DFT results

Formula & Space group & Case & Functional & Remark & Highest-frequency Γ mode without LO–TO splitting [cm^-1] & measured \\
\hline
ZrTi3Si4 & Pm & - & PET-OMAD-S (machine-learned potential) & without LO-TO splitting & 443 & - \\
In3AsSb2 & Imm2 & -0.75% uniaxial strain along [100] & PBEsol & without LO-TO splitting & 209 & - \\
alpha-Ge & - & - & PBE & without LO-TO splitting & 275 & highest zone-centre phonon 300.7 cm⁻¹ (diamond, single crystal, 298 K, Raman scattering) \\
α-Ti & - & +1.8% [0001]/[1$\bar{1}$00] shear strain & r2SCAN & doubtful: differences from other cells or methods may come from unequal k-meshes, smearings or other settings; without LO-TO splitting & 171 & - \\
W$_{3}$MoO$_{12}$ & P4 & (100) in-plane biaxial strain of -3%, no out-of-plane cell relaxation & PBEsol & without LO-TO splitting & 1075 & - \\
Mg$_{3}$CdZn$_{4}$O$_{8}$ & Pm & - & PBE & without LO-TO splitting & 577 & - \\
wurtzite AlN & - & under biaxial strain of +1.6% in the (11$\bar{2}$0) plane & MEAM (force field) & without LO-TO splitting & 789 & AlN (F-43m): highest zone-centre phonon 646 cm⁻¹ (film, infrared spectroscopic ellipsometry) \\
LaSi$_{2}$NbO$_{8}$ & I$\bar{4}$m2 & - & MACE-MPA-0 (machine-learned potential) & without LO-TO splitting & 986 & - \\